Calculated properties

Crystal & Symmetry & System & Method & Remark & Result & experiment \\
\hline
Mo3Se4Te2 & P-6m2 & - & DFT (LDA) & - & calculated electronic band gap 0.59 eV & - \\
CoRh3As4S4 & R3 & - & rSCAN & doubtful: it includes the strain energy of another functional's geometry & formation enthalpy -0.66 eV/atom & - \\
TaWMo2C4 & P3m1 & +1% biaxial strain in the (0001) plane & DFT (LDA) & - & mean density of states in a window of roughly ±0.2 eV centred on E_F 0.348 states/eV per atom & - \\
CaSn2ZnO4 & Imm2 & - & HSE06+D3 & - & calculated electronic band gap 2.22 eV & - \\
kyanite (Al2SiO5) & P-1 & +2% biaxial strain in the (001) plane & PET-MAD-S 1.6 (machine-learned potential) & - & mean atomic volume 9.5 Å3/atom & unstrained Al2SiO5 (P-1): volume = 9.17 Å³/atom (diffraction) \\
C4H10Se & P1 & - & rVV10 & - & mass density 1.642 g cm⁻³; average nearest-neighbor distance ⟨d_NN⟩ 1.152 Å; unit-cell edge length c 10.71 Å; average distance from the Se site to the atoms in its nearest-neighbour shell 1.491 Å & - \\
C7H7IN2S & P-1 & at 2 GPa & HSE06+D3 & - & calculated E_g^dir 4.046 eV & - \\
MnAu6Ag2 & C2/m & +2.4% biaxial strain in the (100) plane & DFT (r2SCAN) & - & distance from silver to the furthest atom in its first coordination sphere 3.030 Å; relative change in the (100) interplanar spacing -2.509 % & - \\
Hg2PbS3 & P-3m1 & - & MACE-MPA-0 (machine-learned potential) & - & formation enthalpy -0.14 eV/atom & - \\
YSc4InN6 & P3m1 & - & DFT-PBEsol & - & lowest zone-center optical phonon frequency (negative if imaginary) 86.53 cm^-1 & - \\
TaCoNiAl & F-43m & - & DFT (LDA) & - & mean atomic volume 12.5 Å3/atom & - \\
Ti2Zn3Al3 & Pmmm & - & MACE-MPA-0 (machine-learned potential) & - & formation enthalpy -0.36 eV/atom & - \\
Ba2YFe3O8 & P4/mmm & - & PET-OMat-S (machine-learned potential) & - & mean atomic volume 13.5 Å3/atom & - \\
ScCu3AlO6 & R3m & - & DFT (r2SCAN) & - & magnetic moment 0.27 μB per atom & - \\
La3BiSe2 & P-3m1 & at 1 GPa & hybrid DFT (HSE06) & - & calculated electronic band gap 0.00 eV & - \\
UAuCu4 & F-43m & - & OFR2 & - & magnetic moment 0.04 μB per atom & - \\
Sc3Ni2Cu & P-3m1 & - & MACE-MPA-0 (machine-learned potential) & - & K_0 98 GPa & - \\
Zn5In2Se8 & I-4m2 & - & DFT-PBEsol & - & mean atomic volume 24.3 Å3/atom & - \\
CoNi3GeSi3 & R3 & +3% biaxial strain in the (0001) plane & r2SCAN+rVV10 & - & mean atomic volume 11.5 Å3/atom & - \\
1T-Nb2CS2 & - & - & DFT (LDA) & - & mean density of states in a window of roughly ±0.2 eV centred on E_F 0.295 states/eV per atom & - \\
IrFe8 & I4/mmm & - & hybrid DFT (HSE06) & doubtful: it relaxed to a cell whose proportions differ from the given one's by over 8% & calculated electronic band gap 0.00 eV & - \\
In8O8Te3S & P4/mmm & - & MACE-MPA-0 (machine-learned potential) & - & lowest zone-center optical phonon frequency (negative if imaginary) -128.1 cm^-1 & - \\
stannite Cu2MnGeSe4 & - & - & DFT-PBEsol & - & K_0 67 GPa & - \\
ScBr2I & C2/m & - & MACE-MPA-0+D3(BJ) (machine-learned potential) & without LO-TO splitting & highest Γ-point phonon frequency 284 cm^-1 & - \\